DFT (PBEsol) gives the (11-20) surface of AuCu3Sn2Bi2 (P3m1) (d_slab = 10.7 Å) a density of states within about 0.2 eV of the Fermi level of 0.391 states/eV per atom.
DFT (PBEsol) predicts that RhPt3Sb8 (R-3) has a bulk modulus of 122 GPa.
AK13 gives Co_C (site 1 of 2) in 2H graphite (carbon) (Co doping level: 2.08%) (remark: doubtful: the moment doesn't fit the electron count, so bands are partly filled on this k-mesh) a reflectance at 589 nm of 27.71 %, a refractive index at 589 nm of 2.615, an extinction coefficient at 589 nm of 1.185, a refractive index at 193 nm of 0.677 and an extinction coefficient at 193 nm of 0.764.
mBEEF gives neutral Mo_W in ordered W0.125Mo0.875 (P4/mmm) (32-atom host supercell, W-rich regime) (remark: doubtful: it includes the strain energy of another functional's geometry) a formation energy of 0.04 eV.
PET-OMat-S (machine-learned potential) gives Cs2ZnSnTe4 (I-42m) a formation energy of -0.67 eV/atom.
WC predicts that the (100) surface of stannous sulfide (I4/m) (d_slab = 5.5 Å) has an electron affinity of 3.76 eV. In experiments on SnS (orthorhombic (GeS-type, Pnma)), the electron affinity is 3.78 eV ((100) face, photoemission plus optical absorption).
r²SCAN-L predicts that C_N (site 1 of 2) in Hf4SiN3 (P63/mmc) (1 of 18 replaced) (remark: doubtful: the k-mesh, or the interpolation on it, may be too coarse) has a density of states within about 0.4 eV of the Fermi level of 0.354 states/eV per atom.
PET-OMAD-S (machine-learned potential) predicts that Se_Te (site 2 of 2) in RbScTe2 (R3m) (1 of 14 replaced) has a substitution energy of -0.60 eV.